First-principles data

Experiment gives USb2 (P4/nmm) an ordered moment of 1.88 μB (for U). Within PBEsol, the uranium antimonide USb2 in Pa-3, No. 205 is found to have a largest spin moment on one atom of 1.991 μB and an energy relative to the Pnma structure of 547.9 meV/atom.